r2SCAN+D3(BJ) run on NaK2NF6 in #225 finished: cell volume per atom = 12.8 Å3/atom
r²SCAN run on Al2In2NAs3 in #65 finished: cell volume per atom = 18.4 Å3/atom
PET-MAD-S 1.6+D3(BJ) (machine-learned potential) run on C6FI2N3O6 in #5, under uniaxial strain of -1% in the [001] direction finished: cell volume per atom = 16.2 Å3/atom
MACE-MPA-0 (machine-learned potential) run on PtMoTa2 in #123 finished: cell volume per atom = 16.8 Å3/atom
GFN1-xTB (tight binding) run on Bi2Se2Te in #160 finished: cell volume per atom = 27.1 Å3/atom [experiment: Bi2Se2Te (R-3m): volume = 29.43 Å³/atom (diffraction)]
HSE06 run on Bi4AuPd3Sr2 in #115 finished: cell volume per atom = 26.0 Å3/atom
r²SCAN run on HgAg2GeSe2Te2 in #1 finished: cell volume per atom = 29.4 Å3/atom
LDA run on NaHS in #26 finished: cell volume per atom = 19.8 Å3/atom
HSE06 run on ordered ScTe0.5Se0.5 in #123 finished: cell volume per atom = 22.8 Å3/atom
PBEsol run on IrCr2SbO8 in Cmmm finished: cell volume per atom = 10.4 Å3/atom
MS-PBEl run on AgScSe2 in #156 finished: cell volume per atom = 24.2 Å3/atom
SevenNet-0 (machine-learned potential) run on ZrAl3-type Pd3Mn, biaxially strained by -4.5% in the (001) plane finished: cell volume per atom = 14.7 Å3/atom [experiment: unstrained Pd3Mn (I4/mmm): volume = 14.83 Å³/atom (diffraction)]